Y5Fe2Te2 (Cmcm): calculated and measured properties

Volume: calculated: r²SCAN+rVV10 25.35 Å³/atom; r2SCAN 25.72 Å³/atom | measured: 25.20 Å³/atom (diffraction)